Calculated properties

| Crystal | Space group | Case | experiment | Theory | Result |
|---|---|---|---|---|---|
| hexagonal NaBe3MnF9 | P-6c2 | - | - | PBE+U | maximum spin magnetic moment on a single atom 4.700 μB |
| hexagonal cesium nickel chloride | P6_3/mmc | +2.4% uniaxial strain along [0001], other dimensions held | unstrained CsNiCl3 (P63/mmc): ordered moment = 1.1 μB (for Ni, neutron diffraction) | r²SCANh | maximum spin magnetic moment on a single atom 1.641 μB |
| orthorhombic CdCoO2 | Pmc2_1 | spins alternating (001) planes | - | PBEsol | maximum spin magnetic moment on a single atom 2.280 μB |
| monoclinic lithium iridate | C2/m | +1% uniaxial strain along [001] | Li2IrO3 (Fddd): ordered moment = 0.47 μB (for Ir, for a moment that rotates on an ellipse, at 5.6 K, by neutron diffraction, on a powder) | vdW-DF-cx | maximum spin magnetic moment on a single atom 0.544 μB; E_strained − E_unstrained 0.198 meV atom⁻¹; axial stress under uniaxial loading (tensile positive) 0.523 GPa |
| fluorite PrO2 | Fm-3m | at 8 GPa | PrO2 (Fm-3m) at ambient pressure: ordered moment = 0.6 μB (for Pr, low temperature, approximate value) | HSE03 | maximum spin magnetic moment on a single atom 1.236 μB |
| triclinic BaSr2Cr3O9 | P1 | - | - | PBE+U | maximum spin magnetic moment on a single atom 2.130 μB |
| tetragonal CrMn2BSi | I4/mcm | - | - | PBE | maximum spin magnetic moment on a single atom 1.400 μB |
| tetragonal VWN2Se2 | P4/mmm | -3% biaxial strain in the (001) plane | - | PBE+D3(BJ) | maximum spin magnetic moment on a single atom 0.262 μB; E_strained − E_unstrained 51.61 meV atom⁻¹; avg. in-plane stress (+ = tension) -20.57 GPa |
| orthorhombic CuInSn2O6 | Pmm2 | +1.2% uniaxial strain along [001] | - | HSE03 | maximum spin magnetic moment on a single atom 0.074 μB |
| cubic La2FeAlO6 | Fm-3m | - | - | PBE | maximum spin magnetic moment on a single atom 3.949 μB |
| hexagonal GdAuIn | P-62m | - | - | WC | maximum spin magnetic moment on a single atom 6.960 μB |
| CrF3 | R-3c | - | ordered moment = 3 μB (for Cr, 4.2 K) | LAK | maximum spin magnetic moment on a single atom 2.848 μB |